First-principles data

In the lab, Ti3C2Si (P63/mmc) shows a volume of 12.06 Å³/atom (diffraction). Calculations on Ti3C2Si MAX phase with CHGNet 0.3.0 (machine-learned potential) yield a volume of 12.0 Å3/atom.
With PBEsol+D3(BJ), we obtain for tetragonal Au2In (I4/mmm) a volume of 18.0 Å3/atom.